rev-vdW-DF2 predicts that trigonal KNaCl2 [P-3m1] has an electron effective mass of 0.42 m_e.
DFT (PBE) predicts that cubic LiTl2InF6 [Fm-3m] (+1% uniaxial strain along [001]) has a lowest optical phonon at the zone centre (negative if imaginary) of 43.40 cm⁻¹, a mean electronic relative permittivity of 3.070, a long-wavelength refractive index (mean over directions) of 1.752 and a birefringence (extraordinary less ordinary index) of 0.000.
HSE06@PBE predicts that wurtzite zinc sulfide [P6_3mc] (+0.75% uniaxial strain along [0001]) has a theoretical smallest direct gap of 3.413 eV. When unstrained ZnS (2H, P63mc) is measured, the band gap is 3.91 eV (2 K, gap at Gamma).
DFT (PBEsol) predicts that monoclinic CdZn3O4 [Pm] (+1% uniaxial strain along [010]) has a longest distance from Cd to its first shell of neighbours of 2.207 Å and a mean transverse strain of -0.361 %.
PBEsol+SOC predicts that hexagonal TaMoS4 [P-6m2] has a density of states within about 0.2 eV of the Fermi level of 0.372 states/eV per atom.
r2SCAN meta-GGA gives tetragonal Sr2GaVO6 [P4/mmm] (remark: doubtful: it includes the strain energy of another functional's geometry) a formation energy of -2.79 eV/atom.
DFT (PBE) gives orthorhombic BaSrZr2O6 [Pmm2] (+0.75% biaxial strain in the (001) plane) an energy relative to the unstrained cell of 1.594 meV/atom and a mean in-plane stress, positive in tension of 2.279 GPa.
HSE06@PBE predicts that ZrSiO4 [C2] has a theoretical smallest direct gap of 6.416 eV.
r2SCAN meta-GGA gives hexagonal WAs [P6_3mc] a volume of 17.5 Å³/atom.
DFT (PBEsol) gives tetragonal NaAgB2Se4 [I422] (at 2 GPa) a theoretical smallest direct gap of 0.949 eV.
HSE06@PBE gives a 2D sheet of bismuth sulfide (+1.5% uniaxial strain along a shortest lattice vector) a theoretical smallest direct gap of 2.018 eV.
DFT (PBE) gives orthorhombic GeZrCSn [Pmm2] a density of states within about 0.2 eV of the Fermi level of 0.506 states/eV per atom and a mean Fermi velocity of 4.277 10⁵ m/s.
PBE+D3(BJ) gives monoclinic zinc pyroarsenate [C2/m] (-1.2% biaxial strain in the (010) plane) a hole mass (harmonic mean over directions) of 1.820 m_e.
DFT (PBEsol) gives hexagonal K6MnSe4 [P6_3mc] (spins alternating (0001) planes) a lattice constant a of 10.14 Å, a lattice constant c of 7.870 Å, a density of 2.867 g/cm³ and a mean distance to the nearest neighbour of 2.930 Å. Measurements on K6MnSe4 (P63mc) find a = 10.263, c = 7.885 Å (diffraction).
DFT (PBE) gives hexagonal Hf9MoCr3Mn [P6_3/mmc] a formation energy of -0.01 eV/atom.
DFT-LDA gives InAs [P4/mmm] a density of states within about 0.2 eV of the Fermi level of 0.515 states/eV per atom and a mean Fermi velocity of 10.94 10⁵ m/s.
PET-OMAD-S (machine-learned potential) gives trigonal Li2F [P-3m1] (+1.6% uniaxial strain along [11-20]) a volume of 11.7 Å³/atom.
MACE-MPA-0 (machine-learned potential) predicts that monoclinic Tl2LaLuS4 [C2/m] has a shear modulus (Hill average) of 21.58 GPa, a Young's modulus (Hill average) of 53.20 GPa, a Poisson's ratio (Hill average) of 0.233, a longitudinal speed of sound in a polycrystal of 3.125 km/s, a transverse speed of sound in a polycrystal of 1.844 km/s and an elastic Debye temperature of 200.7 K.
DFT (PBEsol) gives calcite-type vanadium borate [R-3c] a theoretical band gap of 0.00 eV.
MACE-MPA-0 (machine-learned potential) predicts that monoclinic Ni3Ag2CuSn2 [Pm] (+0.5% biaxial strain in the (010) plane) has a volume of 15.2 Å³/atom.
CHGNet 0.3.0 (machine-learned potential) predicts that orthorhombic Ge2C [Imm2] (remark: doubtful: it relaxed to a cell whose proportions differ from the given one's by over 8%) has a volume of 15.2 Å³/atom.
DFT (PBEsol) gives hexagonal LaCrGe3 [P6_3/mmc] a density of states within about 0.2 eV of the Fermi level of 0.382 states/eV per atom, a spin polarisation near the Fermi level of -43.30 % and a largest spin moment on one atom of 1.477 μB. As measured, LaCrGe3 (P63/mmc) has an ordered moment of 1.22 μB (hexagonal BaNiO3-type, for Cr, neutron diffraction).
r²SCAN+D3(BJ) gives WV2ReS8 [Pmm2] a density of states within about 0.4 eV of the Fermi level of 0.258 states/eV per atom.
PET-OMAD-S (machine-learned potential) predicts that Lu2Sc2Si3 [P-6m2] has an elastic constant C44 of 17.16 GPa.